Simulation summary

| compound | symmetry | system | theory | remark | result | lab value |
|---|---|---|---|---|---|---|
| minium (red lead) | - | [110] axis strained uniaxially by -3.6% | vdW-DF3-opt1 | - | calculated Eg^dir 1.224 eV | - |
| potassium barium arsenide (KBaAs) | P-62m | lattice parameters set to KBaSb values | DFT-HSE06 | - | calculated Eg^dir 0.847 eV; directionally averaged hole effective mass (harmonic mean) 0.364 mₑ | - |
| YGaF6 | Fm-3m | - | revPBE0 | - | calculated Eg^dir 9.780 eV | - |
| MgCdZnHgTe4 | Pmm2 | - | HSE12s | - | calculated Eg^dir 1.524 eV | - |
| ordered W0.5Mo0.5O3 | R3m | -0.5% equibiaxial strain in (0001) | MS2 | - | calculated Eg^dir 2.261 eV | - |
| C4H5N3O2 | P1 | - | sX-LDA | - | calculated Eg^dir 2.916 eV | - |
| Ga4Ge4Te3S | Pm | - | GW (G₀W₀@r2SCAN) | - | calculated Eg^dir 1.127 eV | - |
| columbite-type tin dioxide | - | uniaxially strained by +2.4% along [001], zero transverse strain | HSEsol | - | calculated Eg^dir 2.760 eV; optical transition energy (median) 10.43 eV | SnO2 (Pbcn): band gap = 3.74 eV (film, optical transmission) |
| Cd3HgSe4 | Pm | -3.6% biaxial strain in the (100) plane, other dimensions held | PBE0 | - | calculated Eg^dir 1.853 eV | - |
| NaInSnTe4 | I-4 | - | ωB97X | - | calculated Eg^dir 5.991 eV | - |
| rubidium lithium cadmium selenide (RbLiCdSe2) | I-4m2 | - | DFT (LDA) | - | calculated Eg^dir 1.310 eV | - |
| Sc2GeTe | I-42d | - | vdW-DF2 | - | calculated Eg^dir 0.515 eV | - |
| C26H10F2N4S2 | P-1 | - | LAK | - | calculated Eg^dir 0.569 eV | - |
| Cd2SiTe4 | I-42m | - | DFT-PBEsol | - | calculated Eg^dir 1.512 eV | - |
| tungsten molybdenum selenide (W2MoSe6) | P-6m2 | +1.5% equibiaxial strain in (0001) | vdW-DF3-opt1 | - | calculated Eg^dir 1.199 eV | - |
| rubidium lead cadmium selenide (Rb2PbCd2Se4) | C2/m | 4 GPa | M05 | - | calculated Eg^dir 3.451 eV; optical transition energy (median) 6.416 eV | - |
| Ca4SbBr5 | C2/m | +1.5% uniaxial strain along [010] | DFT-PBEsol | - | calculated Eg^dir 1.374 eV | - |
| sodium zinc arsenate | I-4 | - | DFT-HSE06 | - | calculated Eg^dir 5.155 eV | - |
| CoCl3 | P-31m | - | GW (G₀W₀@HSE06) | doubtful: differences from other cells or methods may come from unequal k-meshes, smearings or other settings | calculated Eg^dir 4.699 eV | - |
| CN6O | Pnma | at 3 GPa | r2SCANh | - | calculated Eg^dir 4.445 eV; optical transition energy (median) 7.533 eV | - |
| α-Bi2SeO5 | - | +1.5% equibiaxial strain in (010) | HSE06+D3(BJ) | - | calculated Eg^dir 4.248 eV | - |
| barium strontium calcium sulfide (Ba2SrCaS4) | P2/m | - | DFT-r2SCAN | - | calculated Eg^dir 2.584 eV | - |
| BeZnSeTe | Pmm2 | -2% equibiaxial strain in (010) | DFT-HSE06 | - | calculated Eg^dir 2.094 eV | - |
| Sn3HfSSe7 | Cm | - | r2SCANh | - | calculated Eg^dir 1.148 eV | - |